Simulation summary

Q: What does GFN1-xTB (tight binding) give for zinc-blende gallium monoarsenide (ε_[111] = +1%, uniaxial)?
A: The mean atomic volume is 24.2 Å^3/atom.
In experiments on unstrained GaAs (F-43m), the volume is 22.59 Å³/atom (diffraction).

Q: What does rSCAN give for SnGe in P63mc?
A: The electronic DOS in a window of about ±0.2 eV centered on the Fermi energy is 0.018 states/eV per atom.

Task: estimate the r2SCAN result for Ga₅AlSb₆ in P3m1 (-0.75% equibiaxial strain in (112̄0)).
Answer: a 4.328 Å, unit-cell parameter c 21.06 Å, crystal density 5.346 g/cm³, average nearest-neighbour interatomic distance 2.641 Å, shortest Ga nearest-neighbour distance 2.636 Å and maximum distance from Ga to its first-shell neighbors 2.656 Å

Q: What does r2SCAN give for Ca₃CuVO₆ in C2/c?
A: The magnetic moment is 0.18 Bohr magnetons per atom.

Q: What does PBE give for Zn₄ZrSb₂As₂ in P4/mmm (+3% equibiaxial strain in (001), other strain components zero) (remark: doubtful)?
A: The strain energy per atom is 15.49 meV atom⁻¹.

Q: What does PET-MAD-S 1.6 (machine-learned potential) give for InGa₆YN₈ in P4̄2m (remark: without LO-TO splitting)?
A: The top zone-centre optical mode is 695 1/cm.

Q: What does PBE give for Sc3Ga2AlN6 in Cm (+1.6% biaxial strain in the (100) plane)?
A: The electron band mass is 0.31 mₑ.

Task: estimate the PET-MAD-S 1.6 (machine-learned potential) result for GaAlNSb in Pmm2.
Answer: G_VRH 36.98 GPa, Young's modulus (Voigt–Reuss–Hill average) 96.56 GPa, Hill-averaged Poisson ratio 0.305, speed of sound (longitudinal, polycrystalline) 4.998 km/s, speed of sound (shear waves, polycrystal) 2.645 km/s and Debye temperature Θ_D from the average sound velocity 334.3 K

Task: estimate the r2SCAN result for hcp palladium (remark: doubtful: it includes the strain energy of another functional's geometry).
Answer: energy relative to the face-centred cubic (fcc) structure 29.35 meV atom⁻¹

Q: What does HSE06@PBE give for GaAl₃O₆ in Pm (+2.4% equibiaxial strain in (001), other strain components zero)?
A: The calculated minimum direct band gap is 4.622 eV.
Experiment gives GaAl3O6 (alloy, R-3c) a band gap of 7.88 eV (film, XPS energy-loss onset).

Q: What does PBEsol give for Ti2NbVO8 in Cmm2 (at 3 GPa)?
A: The maximum distance from Nb to its first-shell neighbors is 1.988 Å and the relative volume change is -1.282 %.

Q: What does rVV10 give for TaMoS₂Te₂ in P3m1?
A: The mean atomic volume is 23.1 Å^3/atom.

Q: What does r2SCAN give for LiCr₃O₈ in Pnnm (remark: not the ground state; doubtful)?
A: The direction-averaged hole mass m_h (harmonic mean) is 2.289 mₑ.

Task: estimate the LDA result for a two-dimensional crystal of Sn₄S₅Se₃ (uniaxial ΔL/L_0 = -1% along the in-plane direction orthogonal to a shortest lattice vector).
Answer: average nearest-neighbour interatomic distance 2.575 Å, thickness between the outermost atoms 3.070 Å, shortest Sn nearest-neighbour distance 2.541 Å, maximum distance from Sn to its first-shell neighbors 2.663 Å and in-plane lateral strain 0.261 %

Task: estimate the MACE-MPA-0+D3(BJ) (machine-learned potential) result for CdHgS₂ in F4̄3m.
Answer: total-energy difference E − E(ordered R3m) 0.089 meV atom⁻¹

Q: What does MACE-MPA-0+D3(BJ) (machine-learned potential) give for CdSc₂O₄ in Fd3̄m (remark: without LO-TO splitting)?
A: The top zone-centre optical mode is 622 1/cm.

Q: What does r2SCAN give for hcp Ru in P63/mmc (at 8 GPa)?
A: The electronic DOS in a window of about ±0.2 eV centered on the Fermi energy is 0.732 states/eV per atom and the avg. Fermi velocity v_F is 7.350 10⁵ m/s.

Task: estimate the r²SCAN+rVV10 result for TiRu₂IrO₈ in P2/m (remark: doubtful: it includes the strain energy of another functional's geometry).
Answer: enthalpy of formation -1.69 eV atom⁻¹

Task: estimate the PBE result for LaSnAlTiO₆ in F4̄3m (ε_[111] = -1%, uniaxial).
Answer: mean atomic volume 11.6 Å^3/atom

Q: What does PBE give for a sheet of VOBr (+2% uniaxial strain along a shortest lattice vector)?
A: The WF is 5.03 eV.

Task: estimate the PBE result for CuAl₂O₂S₂ in Imma (under uniaxial strain of +1.5% in the [010] direction, other dimensions fixed).
Answer: electronic DOS in a window of about ±0.4 eV centered on the Fermi energy 0.254 states/eV per atom

Task: estimate the PBEsol result for MoTaS4 in P-6m2 (remark: doubtful: it includes the strain energy of another functional's geometry).
Answer: enthalpy of formation -1.10 eV atom⁻¹

Task: estimate the PBEsol result for LaHfNO₂ in Pmma.
Answer: electron band mass 0.54 mₑ

Q: What does PBE give for GeSi₃O₈ in Cmmm (+3% equibiaxial strain in (010)) (remark: without LO-TO splitting)?
A: The top zone-centre optical mode is 843 1/cm.